As measured, Au0.5Pt0.5 (alloy) has a band gap of 0 eV (metallic, no gap). At the r²SCAN level, PtAu (P4/nmm) (2 + 2 superlattice) shows a theoretical band gap of 0.0 eV.
At the HSE level, MgSc2Pd3 (P4/mmm) (+2.4% uniaxial strain along [110]) shows a theoretical band gap of 0.0 eV.
At the HSE level, AgI3 (R-3m) shows a theoretical band gap of 1.1 eV.
At the HSE level, Ba2V2Se2OF2 (I4/mmm) (+1.5% uniaxial strain along [100]) (remark: not the ground state) shows a theoretical band gap of 1.7 eV.
At the DFT-LDA level, Fe6AlGaGe4 (Immm) shows a theoretical band gap of 0.0 eV.
At the HSE level, Tl2SeSO5 (P1) (on the lattice of Cs2SeSO5) shows a theoretical band gap of 4.5 eV.
When SrHfO3 (cubic perovskite, Pm-3m) is measured, the band gap is 6.1 eV. According to r²SCAN, SrHfO3 (R-3c) has a theoretical band gap of 4.7 eV.
At the HLE17 level, SrCaI4 (P2/m) shows a theoretical band gap of 4.3 eV.
According to HSE, Ba3SrNb2O9 (P-3m1) has a theoretical band gap of 4.4 eV.
Experimentally, unstrained Al2O3 (θ, C2/m) has a band gap of 7.4 eV. At the HSE level, theta-Al2O3 (-1% biaxial strain in the (001) plane) shows a theoretical band gap of 6.7 eV.
At the HISS level, Sc2Ni2GeSi (P-6m2) (on the lattice of Nd2Ni2GeSi) shows a theoretical band gap of 0.0 eV.
At the PBEsol+D3+SOC level, AgIn3As2S2 (P-4m2) (at 4.5 GPa) shows a theoretical band gap of 0.0 eV.
When SnSSe (alloy, P-3m1) is measured, the band gap is 1.59 eV (nanostructure, diffuse reflectance). At the DD-r2SCANH level, Janus SnSSe (+2% uniaxial strain along [11-20]) shows a theoretical band gap of 1.6 eV.
According to HISS, Hg7S5Se2 (R3m) has a theoretical band gap of 0.3 eV.
At the DSH level, Ga2MoWO8F2 (P-4m2) (+0.8% uniaxial strain along [100]) shows a theoretical band gap of 6.7 eV.
Experiment gives KTaO3 (Pm-3m) a band gap of 3.6 eV (n-type). At the DD-RSH-CAM level, KTaO3 (Pm-3m) (+5.4% shear strain between [001] and [110]) shows a theoretical band gap of 4.5 eV.